r2SCAN predicts that Cu9Zn2Ge in P4/mmm has an a of 3.703 angstrom, a unit cell dimension c of 10.55 angstrom, a density of 8.901 g/cm^3 and a mean nearest-neighbour distance of 2.551 angstrom.
r2SCAN gives NiAs-type IrSn in P63/mmc an a of 3.994 angstrom, a unit cell dimension c of 5.642 angstrom, a density of 13.25 g/cm^3, a mean nearest-neighbour distance of 2.703 angstrom, a minimum distance from Sn to its nearest neighbors of 2.703 angstrom and a d_max from Sn to its first coordination shell of 2.703 angstrom. Measurements on it find a = 3.988, c = 5.567 Å (NiAs type, 298 K).
HSE06 gives Ca4ZnO5 in I4 (+1% biaxial strain in the (001) plane) an a of 7.481 angstrom, a unit cell dimension c of 4.757 angstrom, a density of 3.813 g/cm^3, a mean nearest-neighbour distance of 2.265 angstrom, a minimum distance from Zn to its nearest neighbors of 2.067 angstrom and a d_max from Zn to its first coordination shell of 2.281 angstrom.
r2SCAN predicts that ordered CdS0.25Se0.5Te0.25 in No. 121 has an a of 6.186 angstrom, a unit cell dimension c of 12.34 angstrom, a density of 5.397 g/cm^3 and a mean nearest-neighbour distance of 2.620 angstrom.
r2SCAN predicts that Co3 Fe1 Pt1 in No. 11 has an a of 5.759 angstrom, a lattice constant b of 3.631 angstrom, a unit cell dimension c of 5.787 angstrom, a density of 11.74 g/cm^3, a mean nearest-neighbour distance of 2.468 angstrom and a β angle of the conventional unit cell of 91.06 degrees.
r2SCAN predicts that Al6 Fe1 Zn2 in No. 189 (+1% equibiaxial strain in (0001)) has an a of 7.161 angstrom, a unit cell dimension c of 2.987 angstrom, a density of 4.363 g/cm^3, a mean nearest-neighbour distance of 2.537 angstrom, a minimum distance from Fe to its nearest neighbors of 2.431 angstrom and a d_max from Fe to its first coordination shell of 2.600 angstrom.
r2SCAN predicts that Ge1 O4 Ti1 in No. 8 has an a of 11.89 angstrom, a lattice constant b of 3.669 angstrom, a unit cell dimension c of 6.543 angstrom, a density of 4.474 g/cm^3, a mean nearest-neighbour distance of 1.821 angstrom and a β angle of the conventional unit cell of 106.4 degrees.
HSE06 predicts that B5PAs3Sb in R3m (+2% biaxial strain in the (10-10) plane) has an a of 3.410 angstrom, a unit cell dimension c of 42.63 angstrom, a density of 4.945 g/cm^3, a mean nearest-neighbour distance of 2.066 angstrom, a minimum distance from As to its nearest neighbors of 2.070 angstrom and a d_max from As to its first coordination shell of 2.114 angstrom.
r2SCAN predicts that Au4 B1 in No. 166 (-0.8% equibiaxial strain in (0001)) has an a of 6.020 angstrom, a density of 16.35 g/cm^3, a mean nearest-neighbour distance of 2.350 angstrom, a minimum distance from B to its nearest neighbors of 2.214 angstrom, a d_max from B to its first coordination shell of 2.238 angstrom and a strain perpendicular to the (0001) plane of 1.041 %.
r2SCAN predicts that Ga4 La3 in No. 71 has an a of 4.256 angstrom, a lattice constant b of 4.537 angstrom, a unit cell dimension c of 19.10 angstrom, a density of 6.265 g/cm^3 and a mean nearest-neighbour distance of 2.832 angstrom.
r2SCAN predicts that NbV2Ge6 in C222 (-0.75% biaxial strain in the (010) plane) has an a of 4.835 angstrom, a lattice constant b of 8.410 angstrom, a unit cell dimension c of 6.582 angstrom, a density of 7.824 g/cm^3, a mean nearest-neighbour distance of 2.580 angstrom and a minimum distance from V to its nearest neighbors of 2.568 angstrom.
PBEsol gives Ni2 Pd1 Pt2 Ru1 in No. 123 an a of 2.691 angstrom, a unit cell dimension c of 10.92 angstrom, a density of 15.02 g/cm^3, a mean nearest-neighbour distance of 2.615 angstrom, a minimum distance from Ru to its nearest neighbors of 2.691 angstrom and a d_max from Ru to its first coordination shell of 2.695 angstrom.
r2SCAN gives Ge3 Si10 Sn1 in No. 160 (-2% equibiaxial strain in (0001)) an a of 3.848 angstrom, a unit cell dimension c of 68.32 angstrom, a density of 3.511 g/cm^3, a mean nearest-neighbour distance of 2.370 angstrom, a minimum distance from Ge to its nearest neighbors of 2.371 angstrom and a d_max from Ge to its first coordination shell of 2.518 angstrom.
r2SCAN gives Al11 Ti5 in No. 99 (+3.6% uniaxial strain parallel to [110]) an a of 3.968 angstrom, a unit cell dimension c of 16.27 angstrom, a density of 3.477 g/cm^3, a mean nearest-neighbour distance of 2.749 angstrom, a minimum distance from Ti to its nearest neighbors of 2.739 angstrom and a d_max from Ti to its first coordination shell of 2.937 angstrom.
PBEsol predicts that K2H4CoTe2O10 in P-1 (remark: doubtful) has an a of 6.111 angstrom, a lattice constant b of 6.450 angstrom, a unit cell dimension c of 6.930 angstrom and a mean distance d_avg of the 4 nearest atoms from the Te site of 1.895 angstrom.
r2SCAN gives Ge1 V5 in No. 65 an a of 4.135 angstrom, a lattice constant b of 12.32 angstrom, a unit cell dimension c of 3.146 angstrom, a density of 6.784 g/cm^3, a mean nearest-neighbour distance of 2.560 angstrom and a minimum distance from V to its nearest neighbors of 2.530 angstrom.
r2SCAN gives β-Cr2N (-0.8% uniaxial strain parallel to [0001]) an a of 4.778 angstrom, a unit cell dimension c of 4.348 angstrom, a density of 6.840 g/cm^3, a mean nearest-neighbour distance of 1.914 angstrom, a minimum distance from Cr to its nearest neighbors of 1.907 angstrom and a d_max from Cr to its first coordination shell of 1.935 angstrom. Experiment gives unstrained Cr2N (P-31m) a = 4.75, c = 4.43 Å. Experiment gives unstrained Cr2N (hexagonal, P-31m) a density of 6.51 g/cm³ (theoretical density).
PBEsol gives a 2D form of ordered GaTe0.25Se0.25S0.5 (uniaxial Δa/a0 = -0.75%, with a the shortest lattice vector) an a of 3.726 angstrom, a lattice constant b of 6.470 angstrom, a mean nearest-neighbour distance of 2.404 angstrom, a thickness d from the bottommost to the topmost atom of 5.047 angstrom, a minimum distance from Te to its nearest neighbors of 2.608 angstrom and a d_max from Te to its first coordination shell of 2.629 angstrom.
HSE06 predicts that chalcopyrite ZnSiAs2 (+2.4% uniaxial strain parallel to [001]) has an a of 5.582 angstrom, a unit cell dimension c of 11.18 angstrom, a density of 4.637 g/cm^3, a mean nearest-neighbour distance of 2.395 angstrom, a minimum distance from Zn to its nearest neighbors of 2.468 angstrom and a d_max from Zn to its first coordination shell of 2.468 angstrom. Experiment gives unstrained ZnSiAs2 (chalcopyrite, I-42d) a = 5.61, c = 10.88 Å (298 K) and a density of 4.7 g/cm³.
r2SCAN predicts that La1 O1 Te1 in No. 64 (+0.5% equibiaxial strain in (001)) has an a of 14.19 angstrom, a lattice constant b of 6.390 angstrom, a unit cell dimension c of 6.325 angstrom, a density of 6.546 g/cm^3, a mean nearest-neighbour distance of 2.556 angstrom and a minimum distance from O to its nearest neighbors of 2.436 angstrom.
r2SCAN predicts that Mn6SiGeC2 in I-42m (+2% biaxial strain in the (001) plane) has an a of 5.347 angstrom, a unit cell dimension c of 8.288 angstrom, a density of 6.368 g/cm^3, a mean nearest-neighbour distance of 2.088 angstrom, a minimum distance from Si to its nearest neighbors of 2.446 angstrom and a d_max from Si to its first coordination shell of 2.674 angstrom.
r2SCAN gives Ir2 O8 Ti1 W1 in No. 35 (+0.5% equibiaxial strain in (100)) an a of 6.616 angstrom, a lattice constant b of 6.754 angstrom, a unit cell dimension c of 5.945 angstrom, a density of 9.303 g/cm^3, a mean nearest-neighbour distance of 1.932 angstrom and a minimum distance from O to its nearest neighbors of 1.866 angstrom.
r2SCAN gives Al4 Au1 Cu1 Sc6 in No. 139 an a of 4.773 angstrom, a unit cell dimension c of 19.97 angstrom, a density of 4.659 g/cm^3 and a mean nearest-neighbour distance of 2.892 angstrom.
HSE06 gives β-Li3TaO4 in No. 15 an a of 8.494 angstrom, a lattice constant b of 8.506 angstrom, a unit cell dimension c of 9.274 angstrom, a density of 5.919 g/cm^3, a mean nearest-neighbour distance of 1.975 angstrom and a β angle of the conventional unit cell of 117.1 degrees. As measured, it has a = 8.508, b = 8.516, c = 9.338 Å (diffraction, on the paper's own axes).